Calculations on AsINaP [Pmm2, orthorhombic] (in the AgPAsI lattice) with PBEsol+SOC yield a density of states within about 0.2 eV of the Fermi level of 0.291 states/eV per atom and a mean Fermi velocity of 7.259 10⁵ m/s. With WC, we obtain for O<sub>2</sub>RuS<sub>2</sub>Sr<sub>2</sub> [Imm2, orthorhombic] a density of states within about 0.2 eV of the Fermi level of 0.449 states/eV per atom. With SCAN, we obtain for La2FeAlO6 [P4/mmm] a density of states within about 0.2 eV of the Fermi level of 0.131 states/eV per atom, a spin polarisation near the Fermi level of -30.28 % and a largest spin moment on one atom of 3.806 μB. With vdW-DF2, we obtain for LiFeP [P4/nmm] a density of states within about 0.2 eV of the Fermi level of 0.580 states/eV per atom. With PBEsol, we obtain for MoNi<sub>6</sub>Ru [P-6m2, hexagonal] (external pressure of 2.5 GPa) a density of states within about 0.2 eV of the Fermi level of 1.379 states/eV per atom. Calculations on NZr [P6<sub>3</sub>/mmc, hexagonal] (sheared by +1.5% between the [11-20] and [0001] axes) with LDA yield a density of states within about 0.2 eV of the Fermi level of 0.272 states/eV per atom, an energy relative to the unstrained cell of 1.061 meV/atom and a shear stress of 2.002 GPa. Calculations on delafossite CoO<sub>2</sub>Pd [R-3m, rhombohedral] (uniaxially strained by -1.5% along [11-20], zero transverse strain) with PW91 (remark: doubtful) yield a density of states within about 0.2 eV of the Fermi level of 0.177 states/eV per atom. Calculations on MoW [Ama2, orthorhombic] ((010) plane strained biaxially by +1.6%, remaining dimensions unchanged) with r2SCAN yield a density of states within about 0.2 eV of the Fermi level of 0.372 states/eV per atom, an energy relative to the unstrained cell of 16.07 meV/atom and a mean in-plane stress, positive in tension of 9.924 GPa. Calculations on Pb<sub>4</sub>SiSn<sub>5</sub> [R3m, rhombohedral] with r2SCAN+rVV10 yield a density of states within about 0.2 eV of the Fermi level of 0.203 states/eV per atom. With PBEsol, we obtain for TaNb3C4 [Pm-3m] a density of states within about 0.2 eV of the Fermi level of 0.351 states/eV per atom. Calculations on V2S5 [Cmmm] (at 1 GPa) with PBE yield a density of states within about 0.2 eV of the Fermi level of 0.516 states/eV per atom, a spin polarisation near the Fermi level of 15.86 % and a largest spin moment on one atom of 0.610 μB. Calculations on Pd3Ni3GeSi2 [P-6] with LDA yield a density of states within about 0.2 eV of the Fermi level of 0.249 states/eV per atom. Calculations on AsSiTa [P4/nmm, tetragonal] with PBEsol yield a density of states within about 0.2 eV of the Fermi level of 0.246 states/eV per atom. Calculations on NiPdV [P4/nmm, tetragonal] with BLYP yield a density of states within about 0.2 eV of the Fermi level of 0.957 states/eV per atom, a spin polarisation near the Fermi level of 35.98 % and a largest spin moment on one atom of 0.884 μB. Calculations on C<sub>2</sub>TaZr [R-3m, rhombohedral] with PBE yield a density of states within about 0.2 eV of the Fermi level of 0.288 states/eV per atom and a mean Fermi velocity of 7.186 10⁵ m/s. Calculations on fcc Co with AM05 yield a density of states within about 0.2 eV of the Fermi level of 1.194 states/eV per atom, a mean Fermi velocity of 3.681 10⁵ m/s, a spin polarisation near the Fermi level of -73.67 % and a largest spin moment on one atom of 1.718 μB. Experimentally, Co (cubic close-packed (fcc), nanocrystalline, Fm-3m) has an ordered moment of 1.8 μB (film, 21.6 nm, for Co, 300 K, SQUID magnetometry). With PBEsol, we obtain for NbW [Cmmm] a density of states within about 0.2 eV of the Fermi level of 0.625 states/eV per atom. With PBEsol, we obtain for La2CuTiO6 [Fm-3m] a density of states within about 0.2 eV of the Fermi level of 0.224 states/eV per atom, a spin polarisation near the Fermi level of -95.06 % and a largest spin moment on one atom of 0.612 μB. With PBE, we obtain for Mo<sub>4</sub>Nb [I4/mmm, tetragonal] (remark: doubtful) a density of states within about 0.2 eV of the Fermi level of 0.887 states/eV per atom. Calculations on PdPt<sub>2</sub> [P-3m1, trigonal] (in the PdNi<sub>2</sub> lattice) with PBE yield a density of states within about 0.2 eV of the Fermi level of 1.332 states/eV per atom and a mean Fermi velocity of 4.463 10⁵ m/s. With PBE, we obtain for LaPd2Ge2 [I4/mmm] (at 2 GPa) a density of states within about 0.2 eV of the Fermi level of 0.559 states/eV per atom. Calculations on MnPd<sub>2</sub>Ru [Pmmm, orthorhombic] with r2SCAN (remark: not the ground state; doubtful) yield a density of states within about 0.2 eV of the Fermi level of 0.866 states/eV per atom, a mean Fermi velocity of 3.327 10⁵ m/s, a spin polarisation near the Fermi level of 14.88 % and a largest spin moment on one atom of 4.057 μB. With PBEsol, we obtain for BiBrSn [P3m1, trigonal] (external pressure of 1 GPa) a density of states within about 0.2 eV of the Fermi level of 0.419 states/eV per atom and a mean Fermi velocity of 8.241 10⁵ m/s. Calculations on HfSe<sub>2</sub>Te<sub>2</sub>Zr [Pm, monoclinic] (uniaxially strained by -2.4% along [001], zero transverse strain) with PBE+D3(BJ) yield a density of states within about 0.2 eV of the Fermi level of 0.234 states/eV per atom, an energy relative to the unstrained cell of 4.733 meV/atom and a uniaxial stress, positive in tension of -2.299 GPa. Calculations on CCo<sub>3</sub>Zn [Pm-3m, cubic] (in the MgCo<sub>3</sub>C lattice) with SCAN yield a density of states within about 0.2 eV of the Fermi level of 0.632 states/eV per atom, a spin polarisation near the Fermi level of -48.65 % and a largest spin moment on one atom of 1.611 μB. Calculations on CSiTa<sub>2</sub> [Pmc2<sub>1</sub>, orthorhombic] with RPBE yield a density of states within about 0.2 eV of the Fermi level of 0.322 states/eV per atom. Calculations on AuLaSb<sub>2</sub> [P4/nmm, tetragonal] with SCAN yield a density of states within about 0.2 eV of the Fermi level of 0.282 states/eV per atom. Calculations on fluorite-type NiSi<sub>2</sub> with PBE yield a density of states within about 0.2 eV of the Fermi level of 0.304 states/eV per atom and a mean Fermi velocity of 6.915 10⁵ m/s. Calculations on RbGaCuAs2 [P-4m2] with WC (remark: doubtful) yield a density of states within about 0.2 eV of the Fermi level of 0.205 states/eV per atom. Calculations on GeNiPt<sub>3</sub>Si<sub>3</sub> [Pm, monoclinic] (biaxially strained by +1.6% in the (001) plane) with RPBE yield a density of states within about 0.2 eV of the Fermi level of 0.280 states/eV per atom. Calculations on ScTaSe2Te2 [P3m1] with LDA (VWN) yield a density of states within about 0.2 eV of the Fermi level of 0.662 states/eV per atom. Calculations on a 2D sheet of NbTe<sub>4</sub>W with WC yield a density of states within about 0.2 eV of the Fermi level of 0.703 states/eV per atom.